DFT results

compound & space group & system & functional & remark & result & measured \\
\hline
RbLiRhF$_{6}$ & P312 & - & SevenNet-0 (machine-learned potential) & - & C$_{44}$ 10.97 GPa; Hill-averaged Poisson ratio 0.319; polycrystalline P-wave velocity 3.432 km s⁻¹; speed of sound (shear waves, polycrystal) 1.771 km s⁻¹; Debye temperature (elastic) 230.3 K & - \\
C$_{6}$H$_{3}$F$_{3}$ & C2/c & - & r²SCAN+D3(BJ) & - & calculated VBM–CBM gap 4.75 eV & - \\
Na2CdGeSe3Te & Cm & - & MACE-MPA-0 (machine-learned potential) & - & G$_{VRH}$ 7.29 GPa; isotropic Young's modulus in the Voigt–Reuss–Hill (VRH) scheme 19.42 GPa; Hill-averaged Poisson ratio 0.332; polycrystalline P-wave velocity 2.623 km s⁻¹; speed of sound (shear waves, polycrystal) 1.315 km s⁻¹; Debye temperature (elastic) 142.4 K & - \\
CoNiCu$_{3}$ & Imm2 & +1.8% shear strain between [001] and [010] & DFT (r2SCAN) & - & net magnetization 0.43 μB/atom & - \\
InGeTe$_{3}$ & R$\bar{3}$ & -4.5% biaxial strain in the (0001) plane & rev-vdW-DF2 & - & E$_{strain}$ 36.90 meV atom⁻¹; mean in-plane stress (negative in compression) -4.314 GPa & - \\
CMn2 & C2/m & spins up-up-down-down & DFT (r2SCAN) & - & DOS within ~0.4 eV of E$_{F}$ 0.516 states/eV per atom; largest local spin magnetic moment μ$_{spin}$ 2.440 μB & - \\
CaMn2Sb2 & P-3m1 & +1% biaxial strain in the (0001) plane & DFT (PBEsol) & not the ground state & net magnetization 1.22 μB/atom & - \\
MnFeSe$_{2}$F$_{2}$ & Pm & - & r²SCAN+rVV10 & - & DOS within ~0.2 eV of E$_{F}$ 0.438 states/eV per atom; spin polarization ratio near the Fermi energy -9.36 %; largest local spin magnetic moment μ$_{spin}$ 4.110 μB & - \\
Nb3SnS5Se3 & P3m1 & - & DFT (LDA) & doubtful: it includes the strain energy of another functional's geometry & formation energy per atom -0.86 eV/atom & - \\
Co2Pt2Ni3 & Cm & - & SevenNet-l3i5 (machine-learned potential) & - & G$_{VRH}$ 84.39 GPa; isotropic Young's modulus in the Voigt–Reuss–Hill (VRH) scheme 225.6 GPa; Hill-averaged Poisson ratio 0.337; polycrystalline P-wave velocity 5.085 km s⁻¹; speed of sound (shear waves, polycrystal) 2.523 km s⁻¹; Debye temperature (elastic) 365.8 K & - \\
La$_{2}$Ir$_{3}$CuGa$_{4}$ & P$\bar{4}$m2 & +2% biaxial strain in the (110) plane & hybrid DFT (HSE06) & - & volume 19.0 A^3/atom & - \\
A15 Cr$_{3}$Ir & - & at 5 GPa & DFT (LDA) & - & volume 11.6 A^3/atom & Cr3Ir (Pm-3n) at ambient pressure: volume = 12.71 Å³/atom (diffraction) \\
Al$_{7}$P$_{2}$As$_{3}$Bi$_{2}$ & R3m & - & r²SCAN+rVV10 & - & DOS within ~0.4 eV of E$_{F}$ 0.060 states/eV per atom & - \\
CsKCa$_{2}$P$_{2}$ & P4mm & - & hybrid DFT (HSE06) & - & calculated lowest direct band-gap energy E$_{dir}$ 2.447 eV; median energy of optical transitions 4.896 eV & - \\
Hf$_{10}$In$_{6}$N & P$\bar{3}$1m & - & PET-OMat-S (machine-learned potential) & - & C$_{44}$ 39.38 GPa; Hill-averaged Poisson ratio 0.334; polycrystalline P-wave velocity 3.601 km s⁻¹; speed of sound (shear waves, polycrystal) 1.799 km s⁻¹; Debye temperature (elastic) 218.3 K & - \\
ScSbSe$_{3}$ & P2$_{1}$/m & - & SevenNet-l3i5+D3(BJ) (machine-learned potential) & - & lowest zone-centre optic mode frequency (negative when imaginary) 40.98 cm^-1 & - \\